{"compound": "tetragonal SrC2", "space_group": "I4/mmm", "system": "-1.2% biaxial strain in the (110) plane", "lab value": "unstrained SrC2 (I4/mmm): volume 19.09 Å³/atom (diffraction)", "method": "DFT-PBEsol", "volume [Å³/atom]": 18.1}
{"compound": "HfZr2RuN4", "space_group": "I4/mmm", "method": "DFT-PBEsol", "volume [Å³/atom]": 11.3}
{"compound": "Co3Ni5", "space_group": "P2/m, monoclinic", "method": "PET-OMat-S (machine-learned potential)", "volume [Å³/atom]": 10.8}
{"compound": "W3HfSe4Te4", "space_group": "Pmm2, orthorhombic", "method": "rVV10", "volume [Å³/atom]": 25.1}
{"compound": "InAl5As3Sb3", "space_group": "P3m1", "method": "hybrid DFT (HSE06)", "volume [Å³/atom]": 27.0}
{"compound": "Pt2Pd2In", "space_group": "Immm", "method": "r²SCAN+D3(BJ)", "volume [Å³/atom]": 15.7}
{"compound": "ZrS3", "space_group": "P21/m, monoclinic", "system": "uniaxial [010] strain of +3%", "method": "GFN1-xTB (tight binding)", "remark": "doubtful: it relaxed to a cell whose proportions differ from the given one's by over 8%", "volume [Å³/atom]": 19.1}
{"compound": "CuNiBi2In8", "space_group": "I4/mmm, tetragonal", "method": "DFT (r2SCAN)", "volume [Å³/atom]": 25.8}
{"compound": "NaLiZrSe3", "space_group": "C2/m, monoclinic", "system": "under biaxial strain of -0.8% in the (001) plane", "method": "hybrid DFT (HSE06)", "volume [Å³/atom]": 22.2}
{"compound": "CaGeTe2", "space_group": "R-3m, rhombohedral", "method": "PET-MAD-S 1.6 (machine-learned potential)", "volume [Å³/atom]": 30.0}
{"compound": "Ta2Mo", "space_group": "Cmcm, orthorhombic", "method": "DFT (r2SCAN)", "volume [Å³/atom]": 17.1}
{"compound": "yuanjiangite (AuSn)", "system": "uniaxial [11-20] strain of +1%", "lab value": "unstrained AuSn (P63/mmc): volume 22.35 Å³/atom (diffraction)", "method": "DFT (r2SCAN)", "remark": "doubtful: the k-mesh, or the interpolation on it, may be too coarse", "volume [Å³/atom]": 23.0}
{"compound": "Ta4WRe", "space_group": "P4/mmm, tetragonal", "method": "vdW-DF3-opt1", "volume [Å³/atom]": 16.8}
{"compound": "MgSc2Cd", "space_group": "Fm-3m", "method": "DFT-PBEsol", "volume [Å³/atom]": 21.7}
{"compound": "Rb2AgInCl6 double perovskite", "method": "DFT-PBEsol", "volume [Å³/atom]": 27.4}
{"compound": "open-framework Si (Si24)", "space_group": "Cmcm", "lab value": "Si (Fd-3m): volume 20.02 Å³/atom (diffraction)", "method": "EDIP (force field)", "volume [Å³/atom]": 22.3}
{"compound": "Ga5P2AsSb2", "space_group": "I-4m2, tetragonal", "method": "PET-MAD-S 1.6 (machine-learned potential)", "volume [Å³/atom]": 24.0}
{"compound": "Ti2VMoC4", "space_group": "R3m, rhombohedral", "method": "SevenNet-l3i5 (machine-learned potential)", "volume [Å³/atom]": 10.0}
{"compound": "C15 LaCo2", "space_group": "Fd-3m", "method": "vdW-DF-C09", "volume [Å³/atom]": 15.2}
{"compound": "Ag3GaP2O8", "space_group": "C2/m, monoclinic", "method": "DFT (r2SCAN)", "volume [Å³/atom]": 11.8}
{"compound": "ordered W0.5Mo0.5S2", "space_group": "P-6m2, hexagonal", "system": "uniaxial [11-20] strain of -2%", "method": "BEEF-vdW", "volume [Å³/atom]": 19.3}
{"compound": "La2Ni2Sn", "space_group": "Immm", "method": "DFT-PBEsol", "volume [Å³/atom]": 21.4}
{"compound": "ordered ZnSe0.5Te0.5", "space_group": "R-3m, rhombohedral", "method": "PET-MAD-S 1.6 (machine-learned potential)", "volume [Å³/atom]": 21.1}
{"compound": "Sr4SnTe5", "space_group": "I4/mmm", "system": "+0.75% uniaxial strain along [001]", "method": "DFT-PBEsol", "volume [Å³/atom]": 35.4}
{"compound": "ZrPd2P2", "space_group": "P-3m1", "method": "DFT-PBEsol", "volume [Å³/atom]": 16.1}
{"compound": "cotunnite (PbCl2)", "system": "external pressure of 8 GPa", "lab value": "PbCl2 (Pnma) at ambient pressure: volume 25.91 Å³/atom (diffraction)", "method": "DFT (r2SCAN)", "volume [Å³/atom]": 22.6}
{"compound": "Al2NP", "space_group": "P3m1, trigonal", "system": "under biaxial strain of -0.8% in the (11-20) plane", "method": "HSEsol", "volume [Å³/atom]": 14.5}
{"compound": "Co2Si", "space_group": "Fm-3m, cubic", "system": "under biaxial strain of +2% in the (001) plane", "lab value": "unstrained Co2Si (Pnma): volume 10.89 Å³/atom (diffraction)", "method": "DFT (LDA)", "volume [Å³/atom]": 11.8}
{"compound": "CaInCl3", "space_group": "Cmcm, orthorhombic", "method": "optB88-vdW", "volume [Å³/atom]": 28.2}
{"compound": "RuCu3Ni2", "space_group": "P3m1, trigonal", "method": "rMS-RPBEl", "volume [Å³/atom]": 11.7}
{"compound": "Ga5N2As3", "space_group": "R3m, rhombohedral", "method": "DFT (r2SCAN)", "volume [Å³/atom]": 17.9}
{"compound": "Pb2AlTaO6", "space_group": "Fm-3m, cubic", "method": "GAM", "volume [Å³/atom]": 12.6}